DFT results

Q: What does r²SCAN+D3(BJ) give for Sb3GaSe2S2Te2 [Cm] (remark: without LO-TO splitting)?
A: The highest phonon wavenumber at q = 0 (without LO–TO splitting) is 271 cm-1.

Task: estimate the OFR2 result for Ta2HfSi2C5 [#156].
Answer: near-Fermi-level density of states (DOS, window half-width ≈ 0.2 eV) 0.296 states/eV per atom

Q: What does GGA-PBEsol give for Sr2Au2PAs [#187] (remark: without LO-TO splitting)?
A: The highest phonon wavenumber at q = 0 (without LO–TO splitting) is 198 cm-1.

Task: estimate the r²SCAN-L result for Hf2SiGeO8 [I-4m2].
Answer: calculated direct band gap 5.096 eV

Task: estimate the r²SCAN result for Mg4Te3O [P-43m].
Answer: cell volume per atom 26.3 Å³/atom

Task: estimate the GGA-PBEsol result for Hf2CSb [#166].
Answer: compression modulus 147 GPa

Task: estimate the HSE result for HfTiSn2 [#123] (in the HfTiAl2 lattice).
Answer: near-Fermi-level density of states (DOS, window half-width ≈ 0.2 eV) 0.389 states/eV per atom and average electron speed at the Fermi level 5.541 10⁵ m/s

Q: What does GGA-PBEsol give for YRuGa [#187]?
A: The near-Fermi-level density of states (DOS, window half-width ≈ 0.2 eV) is 0.677 states/eV per atom, the average electron speed at the Fermi level is 4.756 10⁵ m/s, the shear modulus (VRH average) is 34.61 GPa, the isotropic Young's modulus in the Voigt–Reuss–Hill (VRH) scheme is 94.33 GPa, the second-order elastic constant C11 is 203.3 GPa and the second-order elastic constant C12 is 147.5 GPa.

Q: What does HSE give for Ga2SbN2As [#156] (remark: doubtful: it includes the strain energy of another functional's geometry)?
A: The formation enthalpy is 0.30 eV/atom.

Q: What does BLYP give for NaScBi2O6 [R3]?
A: The cell volume per atom is 15.1 Å³/atom.

Q: What does r²SCAN give for ZnY2 [#123]?
A: The density is 5.103 g/cm³, the average distance from each atom to its closest neighbor is 3.157 Å, the lattice constant a is 3.559 Å, the lattice constant c is 12.49 Å and the ⟨d⟩ from the Zn site to its 13 NNs is 3.260 Å.

Task: estimate the r²SCAN result for Ag2SiS3 [Cmc21].
Answer: effective mass of electrons 0.24 m_e

Q: What does HSE give for YCd5 [F-43m] (remark: without LO-TO splitting)?
A: The highest phonon wavenumber at q = 0 (without LO–TO splitting) is 195 cm-1.

Task: estimate the DFT-LDA result for Al3GaC2O2 [#42] (under uniaxial strain of +0.8% in the [010] direction).
Answer: cell volume per atom 11.1 Å³/atom

Q: What does r²SCAN give for Sr2PdAl [#160]?
A: The near-Fermi-level density of states (DOS, window half-width ≈ 0.2 eV) is 0.788 states/eV per atom, the average electron speed at the Fermi level is 4.272 10⁵ m/s, the Drude plasma energy ħω_p averaged over directions is 3.972 eV, the Drude plasma frequency for light polarized in the basal plane is 4.371 eV, the c-axis unscreened plasma energy is 3.021 eV and the ρ0λ averaged over transport directions is 17.67 10⁻¹⁶ Ω m².

Q: What does MS1 give for Ti4S5Te3 [P3m1]?
A: The near-Fermi-level density of states (DOS, window half-width ≈ 0.4 eV) is 0.429 states/eV per atom.

In the lab, TiSe2 (P-3m1) shows a volume of 21.60 Å³/atom (diffraction).
Task: estimate the GFN1-xTB (tight binding) result for TiSe2 [#60] (remark: doubtful: it relaxed to a cell whose proportions differ from the given one's by over 8%).
Answer: cell volume per atom 19.9 Å³/atom

Task: estimate the GGA-PBEsol result for CsKRb2Mg4Sb4 [I4mm].
Answer: cell volume per atom 33.4 Å³/atom

Q: What does HSE give for Cu2HgSnSSe3 [#8]?
A: The cell volume per atom is 24.0 Å³/atom.

Task: estimate the r²SCAN result for Hg3Zn3SeS3Te2 [#8].
Answer: effective mass of electrons 0.06 m_e

Task: estimate the SevenNet-l3i5+D3(BJ) (machine-learned potential) result for Ag2O3 [#43] (uniaxial ε_[001] = +3%, ε⊥ = 0) (remark: without LO-TO splitting).
Answer: highest phonon wavenumber at q = 0 (without LO–TO splitting) 507 cm-1

Q: What does GGA-PBEsol give for Li2BeGeSe4 [#82]?
A: The second-order elastic constant C13 is 36.46 GPa, the second-order elastic constant C33 is 52.21 GPa, the second-order elastic constant C44 is 29.63 GPa, the Poisson's ratio νH in the Hill approximation is 0.305, the polycrystalline longitudinal sound velocity is 4.063 km s⁻¹ and the aggregate shear-wave velocity VS is 2.153 km s⁻¹.

In experiments on CsBrF6 (R-3), the volume is 17.48 Å³/atom (diffraction).
Q: What does GGA-PBEsol give for CsBrF6 [#166]?
A: The cell volume per atom is 19.3 Å³/atom.

Task: estimate the GGA-PBEsol result for Ta6NiPt3 [#38] (+1.5% biaxial strain in (100), no Poisson relaxation).
Answer: calculated bandgap energy 0.00 eV

Task: estimate the GGA-PBEsol result for LaIrAs [I41md] (+1% biaxial strain in the (100) plane).
Answer: cell volume per atom 21.7 Å³/atom

Q: What does GGA-PBEsol give for V2MoCo9 [P-3m1]?
A: The compression modulus is 284 GPa.

Q: What does r²SCAN give for In3AlAs3Sb [#25] (under an applied pressure of 1.5 GPa)?
A: The cell volume per atom is 27.7 Å³/atom.

Task: estimate the r²SCAN+SOC result for BePbS2 [Pmc21] (remark: doubtful).
Answer: harmonic average of the effective mass of holes over crystal directions 0.955 m_e

Q: What does PET-OMAD-S (machine-learned potential) give for HfZrZnIn [#139]?
A: The formation enthalpy is -0.29 eV/atom.

Q: What does HSE give for Cd7S4Te3 [#160]?
A: The calculated direct band gap is 0.636 eV and the harmonic average of the effective mass of holes over crystal directions is 0.303 m_e.

Q: What does HSE give for Sc3Pd2Cu [#123]?
A: The cell volume per atom is 17.8 Å³/atom.

Task: estimate the RPA@r²SCAN result for Li3H3As2 [Pm].
Answer: formation enthalpy -0.31 eV/atom